ordered Mg0.2Hg0.8S0.2Te0.8 (Imm2, no. 44) by PET-OMat-S (machine-learned potential) -> V/N 34 Å³/atom
AgSbSn (F-43m, no. 216), (110) facet, 4.8 Å film by SevenNet-0 (machine-learned potential) -> surface energy per unit area 0.3 J m-2
Sc3Zr3FeBi2 (P-62m), neutral Sc-on-Zr antisite, 27-atom cell, from the pure elements by optB88-vdW (remark: doubtful: it includes the strain energy of another functional's geometry) -> defect formation energy -0.5 eV
ordered Hg0.5Zn0.5Se (Pna21, no. 33), (100) facet, 14.3 Å film by HLE16 -> EA 5.5 eV
body-centered cubic V, (11-20) facet, 10.7 Å film by r2SCAN meta-GGA -> avg. NN distance rNN 2.496 Å, height difference between the highest and lowest nuclei in the film 8.146 Å, minimum interatomic distance 2.477 Å
ordered Cd0.25Hg0.5Zn0.25Te (P-42m, no. 111), neutral Hg on the Cd site, 32-atom cell, from the pure elements by r2SCAN meta-GGA -> defect formation energy 0.7 eV
Hf2Zr4Pt3AuNi2Al6 (Cm) by r2SCAN+rVV10 (remark: doubtful: the cell and its end members may not have kept one structure) -> HfZr2Pt2NiAl3–HfZr2Au2NiAl3 mixing energy (Amm2 endmembers as reference) 4.536 meV atom⁻¹
As4GaIn6P3 (R3m, no. 160) by r2SCAN meta-GGA -> formation energy -0.4 eV atom⁻¹
CdGa4P4S (Cm), Ti substituting for Ga (site 2 of 4), 1 in 12 by MACE-MPA-0 (machine-learned potential) -> energy of substitution 0.1 eV
Ag3Cu2Pt (Cm, no. 8) by BEEF-vdW (remark: doubtful: it includes the strain energy of another functional's geometry) -> PtCu5–PtAg5 mixing energy (C2/m endmembers as reference) 59.57 meV atom⁻¹
Fe5Ni3PdPt (Amm2, no. 38) by SOGGA -> electronic DOS in a window of about ±0.2 eV centered on the Fermi energy 0.621 states/eV per atom, spin polarization P close to the Fermi level -42.17 %, maximum local spin moment 2.783 μ_B
Au2Ge4Y3 (C2/m, no. 12), (010) facet, 4.4 Å film by r2SCAN meta-GGA -> WF 4.2 eV
CaNi5 (P6/mmm, no. 191) by PBEsol+DMFT -> largest lasting magnetic moment of any d shell in the paramagnetic regime 0.334 μ_B, maximum short-time (τ = 0) d-shell moment 1.014 μ_B
orthorhombic AgCNS (Pnnm, no. 58) by HSE06 hybrid DFT -> computed VBM–CBM gap 3.6 eV; vs observed: AgCNS (C2/c): band gap = 3.4 eV (powder, nanostructure, diffuse reflectance)
NiRuSi (P3m1, no. 156) by DFT (PBEsol) -> formation energy -0.5 eV atom⁻¹
MoNi8V (P4/m, no. 83) by MACE-MPA-0 (machine-learned potential) -> Hill-averaged shear modulus GH 88.35 GPa, E_VRH 232.8 GPa, max. Γ phonon freq. (computed cell) 232.8 cm^-1, MoNi4–VNi4 mixing energy (I4/m endmembers as reference) 9.069 meV atom⁻¹, ν (Hill average) 0.318, longitudinal sound velocity vl (polycrystalline) 6.092 km/s